Simulation summary

Within PBEsol, Zr2Si (space group Pnma) (+1.2% biaxial strain in the (001) plane) is found to have a DOS within ~0.4 eV of E_F of 0.986 states/eV per atom, a strain-induced change in total energy of 2.844 meV atom⁻¹ and an average in-plane stress (tensile positive) of 2.300 GPa. Within LDA (VWN), LiTiPtGa (space group P42/mmc) is found to have a DOS within ~0.4 eV of E_F of 0.542 states/eV per atom. Within r²SCAN, CaCrCoC2 (space group I-4m2) (spins 120° spiral) is found to have a DOS within ~0.4 eV of E_F of 0.442 states/eV per atom. Within r2SCAN+SOC, VNiAs (space group Pnma) (+2% uniaxial strain along [100]) is found to have a DOS within ~0.4 eV of E_F of 0.613 states/eV per atom. Within r²SCAN, CoIn2Ni9 (space group P4/mmm) is found to have a DOS within ~0.4 eV of E_F of 0.852 states/eV per atom, a spin polarisation near the Fermi level of -63.47 % and a max. atomic spin moment m_s of 2.156 μ_B. Within r²SCAN, WV2O6 (space group P42/mnm) (+1.5% uniaxial strain along [100]) is found to have a DOS within ~0.4 eV of E_F of 0.366 states/eV per atom, a spin polarisation near the Fermi level of 99.23 %, a max. atomic spin moment m_s of 1.567 μ_B, a strain-induced change in total energy of 1.209 meV atom⁻¹ and a uniaxial stress (+ tensile, − compressive) of 2.329 GPa. Experiment gives unstrained WV2O6 (P42/mnm) an ordered moment of 0.9 μB (for V, neutron powder diffraction). Li3ZnSc8Ni4 (space group #139) was studied in PBEsol, where its DOS within ~0.4 eV of E_F equals 0.845 states/eV per atom. Ti4S6SeTe (space group #156) was studied in HSE06, where its DOS within ~0.4 eV of E_F equals 0.207 states/eV per atom. SrZnSi (space group #62) was studied in r²SCAN, where its DOS within ~0.4 eV of E_F equals 0.148 states/eV per atom. Within r²SCAN, Mn3STe2 (space group #156) (lattice fixed to that of Zn3STe2) is found to have a DOS within ~0.4 eV of E_F of 0.378 states/eV per atom, a spin polarisation near the Fermi level of -72.59 % and a max. atomic spin moment m_s of 4.449 μ_B. Within r²SCAN, Ti2Ag (space group #69) is found to have a DOS within ~0.4 eV of E_F of 0.730 states/eV per atom. Within WC, Sc8C2N2Se3S (space group #12) (ε_biax = -4.5% in the (001) plane, all other strains zero) is found to have a DOS within ~0.4 eV of E_F of 0.251 states/eV per atom. Within r²SCAN, Zr2MnCu (space group #71) (under biaxial strain of +1.5% in the (001) plane) is found to have a DOS within ~0.4 eV of E_F of 0.796 states/eV per atom, a strain-induced change in total energy of 4.756 meV atom⁻¹ and an average in-plane stress (tensile positive) of 3.180 GPa. WCr2PtC (space group #123) (ε_biax = +1% in the (001) plane, all other strains zero) was studied in HISS, where its DOS within ~0.4 eV of E_F equals 0.310 states/eV per atom, its spin polarisation near the Fermi level equals 18.06 % and its max. atomic spin moment m_s equals 2.647 μ_B. Hf3O5 (space group C2/c) was studied in WC (remark: doubtful: the average over energy may be far from the value at the Fermi level itself, and can even change the other way), where its DOS within ~0.4 eV of E_F equals 0.302 states/eV per atom. PdPtB (space group Cm) was studied in HISS, where its DOS within ~0.4 eV of E_F equals 0.190 states/eV per atom.